DFT results

tetragonal Lu-Ac-Pt compound LuAcPt [I4/mmm] was studied in r2SCAN, where its volume equals 27.9 Å³ per atom. Within r2SCAN, Ba2ZnPN [P21/m] is found to have a volume of 25.1 Å³ per atom. tetragonal Ba-Y-Pb compound BaY3Pb2 [P4/nmm] was studied in PBE, where its volume equals 34.2 Å³ per atom. Within r²SCAN+rVV10, orthorhombic CaHIO [Pnma] is found to have a volume of 20.5 Å³ per atom. Within r²SCAN+rVV10, monoclinic lithium metazirconate [C2/c] is found to have a volume of 10.0 Å³ per atom. Within r2SCAN, rhombohedral Mg3AlP3 (magnesium aluminum phosphide) [R3m] is found to have a volume of 21.6 Å³ per atom. tetragonal Th-Ga compound Th2Ga [I4/mcm] was studied in PBE, where its volume equals 27.8 Å³ per atom. When it is measured, the volume is 27.75 Å³/atom (diffraction). Within HSE06+D3, β-copper mercury iodide is found to have a volume of 31.0 Å³ per atom. As measured, it has a volume of 32.45 Å³/atom (diffraction). CsHf2TiTe2 [P4/mmm] was studied in r²SCAN+rVV10, where its volume equals 26.1 Å³ per atom. Within r²SCAN+rVV10, K2PtPb [P63/mmc] is found to have a volume of 28.8 Å³ per atom. Mg4Ni3Si4 [Pm] was studied in r2SCAN, where its volume equals 15.3 Å³ per atom. Within PBE, LaMg2Ir3 [P6/mmm] is found to have a volume of 18.9 Å³ per atom. tetragonal GeO6SbSc [P4_2nm] was studied in r2SCAN, where its volume equals 10.9 Å³ per atom. ThCr2Si2-type BaPd2As2 [I4/mmm] was studied in r2SCAN, where its volume equals 21.3 Å³ per atom. Within r2SCAN, orthorhombic CsCaHfF7 (cesium calcium hafnium fluoride) [Imma] is found to have a volume of 17.4 Å³ per atom. tetragonal Ba-Sc-Ti-Ru compound BaSc2Ti3Ru4 [P4/nmm] (no spin) was studied in r2SCAN, where its volume equals 21.8 Å³ per atom. Within r2SCAN, cubic GeN12Si10 [I-43m] is found to have a volume of 11.6 Å³ per atom. Within r²SCAN+rVV10, tetragonal ScZrSb (scandium zirconium antimonide) [I4/mmm] is found to have a volume of 22.8 Å³ per atom. hexagonal PbI2 (lead(II) iodide) [P6_3/mmc] was studied in r²SCAN+rVV10, where its volume equals 41.5 Å³ per atom. Experiment gives PbI2 (R-3m) a volume of 41.84 Å³/atom (diffraction). tetragonal La-Ru-In compound La9Ru4In5 [I4/mmm] was studied in r2SCAN, where its volume equals 27.6 Å³ per atom. Within r2SCAN, trigonal TlHfTe2 (thallium hafnium telluride) [P3m1] is found to have a volume of 33.4 Å³ per atom. Within r2SCAN, ErFe2B2 [I4/mmm] (no spin) is found to have a volume of 11.8 Å³ per atom. In the lab, ErFe2B2 (I4/mmm) shows a volume of 11.60 Å³/atom (diffraction). trigonal ScZr2Te6 (scandium zirconium telluride) [P-31m] was studied in PBE, where its volume equals 31.8 Å³ per atom. Within r2SCAN, orthorhombic Ca-Pd compound Ca3Pd [Pnma] is found to have a volume of 31.5 Å³ per atom.